## MgSiN2 [P3m1], (11-20) facet, slab thickness = 9.3 Å
DFT-PBE results
ionization energy: 4.8 eV

## SiGe [C2/c], (100) surface, 9.6 Å film, hydrogen-capped
DFT-r2SCAN results
ionization energy: 4.8 eV

## Cu2InGaO4 [P-3m1], (10-10) facet, slab thickness = 5.4 Å
rSCAN results
ionization energy: 5.2 eV

## Sn2SSe [Pmc21], sheet, thickness of 3 layers
rev-vdW-DF2 results
remark: doubtful
ionization energy: 4.6 eV

## Ge3Si [P3m1], (11-20) facet, 6.0 Å layer with hydrogen surface passivation
DFT-HSE06 results
ionization energy: 5.5 eV

## rock-salt AgCl, (001) facet, slab thickness = 22.2 Å
DFT-r2SCAN results
ionization energy: 5.7 eV
measured: AgCl (Fm-3m): ionisation energy = 7.55 eV (UPS)

## SnPtSe4 [P2/m], sheet, thickness of 4 layers
optB88-vdW results
ionization energy: 5.5 eV

## HfZrS4 [C2/m], sheet, thickness of 2 layers
DFT (LDA) results
ionization energy: 6.5 eV

## BiSbSTe2 [R3m], sheet, 1L
DFT-HSE06 results
remark: doubtful
ionization energy: 6.1 eV

## CuGaSTe [R3m], (11-20) facet, slab thickness = 6.0 Å
PBE+D3(BJ) results
ionization energy: 4.9 eV

## LiNbO3 [C2/c], (001) facet, slab thickness = 9.8 Å
DFT-PBEsol results
ionization energy: 6.3 eV

## SnSe2 [I-42d], (110) surface, 8.9 Å film
DFT-r2SCAN results
ionization energy: 6.3 eV

## CaLaAlO4 [I4mm], (100) facet, slab thickness = 5.6 Å
DFT-PBEsol results
ionization energy: 4.0 eV

## rock-salt LiH, (110) facet, slab thickness = 5.7 Å
DFT-r2SCAN results
ionization energy: 4.7 eV

## cubic GaP, (110) facet, slab thickness = 5.8 Å
PBEsol+D3(BJ) results
ionization energy: 5.4 eV
measured: ionisation energy = 6.01 eV ((110) face)

## Si2CN4 [Aea2], (100) facet, slab thickness = 13.8 Å
HSE06@PBE results
ionization energy: 7.5 eV

## NaAlSi [P4/nmm], (100) facet, slab thickness = 8.1 Å
RPBE+D3 results
ionization energy: 3.2 eV

## BeTiCTe [R3m], (11-20) facet, slab thickness = 6.7 Å
DFT-PBE results
remark: doubtful: the cells may differ in a second way, such as a distortion that only some of them made, so their differences needn't come from the stated change
ionization energy: 4.7 eV

## chalcopyrite CuInSe2, (110) facet, slab thickness = 8.3 Å
DFT-PBE results
ionization energy: 5.0 eV
measured: CuInSe2 (I-42d): ionisation energy = 5.65 eV (single crystal, (011) face, photoelectron spectroscopy)

## Cu2InAlO4 [R-3m], (11-20) facet, slab thickness = 6.1 Å
DFT-PBE results
ionization energy: 4.5 eV

## In3Ga2P3As2 [R3m], (11-20) facet, slab thickness = 8.2 Å
HSEsol results
ionization energy: 5.5 eV

## NaYbS2 [R-3m], (11-20) surface, 7.7 Å film
DFT-HSE06 results
remark: 4f levels left out
ionization energy: 5.7 eV

## B1 SrTe, (110) facet, slab thickness = 11.9 Å
DFT-r2SCAN results
ionization energy: 4.2 eV

## orthorhombic ZnSiN2 [Pna21], (010) surface, 6.2 Å film
DFT (LDA) results
ionization energy: 6.3 eV

## MgCdSTe [R3m], (11-20) facet, slab thickness = 4.3 Å
DFT-PBEsol results
ionization energy: 6.0 eV

## Na4SSe [P4/mmm], (101) facet, slab thickness = 7.7 Å
AM05 results
ionization energy: 3.7 eV

## YNbO4 [P2/c], (001) surface, 8.0 Å film
DFT (LDA) results
ionization energy: 7.4 eV

## InGaAlBSb4 [Cm], (010) surface, 10.7 Å film
DFT-PBE results
ionization energy: 4.7 eV

## cubic ZnS, (110) facet, slab thickness = 7.6 Å
HSE06+D3(BJ) results
ionization energy: 6.8 eV
measured: ionisation energy = 7.5 eV ((110) face, photoemission)

## Sb4Se3Te3 [Pm], sheet, 1L
r²SCAN+D3(BJ) results
ionization energy: 4.8 eV

## MgTe [P63mc], (10-10) surface, 4.0 Å film
PBE+D3 results
ionization energy: 5.7 eV

## α-cristobalite SiO2, (001) facet, slab thickness = 7.0 Å
DFT-PBEsol results
ionization energy: 8.1 eV
measured: SiO2 (amorphous): ionisation energy = 9.4 eV